monoclinic ordered CaGeTe₁.₅Se₀.₅ [No. 6] was studied in rev-vdW-DF2, where its formation energy equals -0.92 eV per atom.
Within LAK, LiYS2 [I41/amd] (remark: doubtful: it includes the strain energy of another functional's geometry) is found to have a formation energy of -2.14 eV per atom.
Ca3CdRu2Zn6 [R3m] was studied in PET-OMAD-S (machine-learned potential), where its formation energy equals -0.22 eV per atom.
Within MS1, tetragonal Cd₄RbP₂As [No. 123] is found to have a formation energy of -0.19 eV per atom.
Sc3AuZn3Si2 [P-62m] was studied in BEEF-vdW, where its formation energy equals -0.61 eV per atom.
tetragonal Au₂Hf [No. 139] was studied in GGA-PBEsol, where its formation energy equals -0.61 eV per atom.
Within OFR2, W7Ge [Pm-3] is found to have a formation energy of 0.17 eV per atom.
Within DFT-LDA, rhombohedral Ta₂Ba₃O₈ [No. 166] (remark: doubtful: it includes the strain energy of another functional's geometry) is found to have a formation energy of -3.24 eV per atom.
monoclinic ordered BeTe₀.₂₅S₀.₇₅ [No. 6] was studied in r²SCAN+rVV10, where its formation energy equals -0.91 eV per atom.
Within r²SCAN, tetragonal MgCaSb [No. 139] is found to have a formation energy of -0.87 eV per atom.
tetragonal ordered Mg₀.₅Cd₀.₅SiP₂ [No. 82] was studied in DFT-LDA, where its formation energy equals -0.30 eV per atom.
Within r²SCAN+SOC, SrCuZn2In [Imm2] is found to have a formation energy of -0.24 eV per atom.
tetragonal GaLiS₂ [No. 122] was studied in rSCAN, where its formation energy equals -1.20 eV per atom.
Within r²SCAN+SOC, orthorhombic GaAgSTe [No. 24] is found to have a formation energy of -0.46 eV per atom.
Within r²SCAN, triclinic InPdNb₃Hf [No. 1] is found to have a formation energy of -0.21 eV per atom.
Within PET-OMat-S (machine-learned potential), monoclinic AlAgMgTe₃ [No. 8] is found to have a formation energy of -0.52 eV per atom.
Within r²SCAN+rVV10, tetragonal TiNbGe [No. 139] (remark: doubtful: it includes the strain energy of another functional's geometry) is found to have a formation energy of -0.57 eV per atom.
Within r²SCAN+SOC, tetragonal ZnAu₃Y₄ [No. 123] is found to have a formation energy of -0.83 eV per atom.
Within SOGGA, hexagonal InZnTi₄O₂ [No. 187] is found to have a formation energy of -1.41 eV per atom.
orthorhombic W₃RuO₈ [No. 71] was studied in DFT-LDA, where its formation energy equals -2.27 eV per atom.
Within r²SCAN+rVV10, monoclinic InTlNa₂Br₄ [No. 10] (remark: doubtful: it includes the strain energy of another functional's geometry) is found to have a formation energy of -1.44 eV per atom.
Within r²SCAN, Zr6PtBi2 [P-62m] is found to have a formation energy of -0.62 eV per atom.
cubic PbCuSb [No. 198] was studied in HSE, where its formation energy equals 0.11 eV per atom.
In experiments on BiSBr (Pnma), the formation enthalpy is -168.2 kJ/mol (powder, 298 K, decomposition pressure measurements). Within RPA@r²SCAN, trigonal BiSBr [No. 156] is found to have a formation energy of -0.66 eV per atom.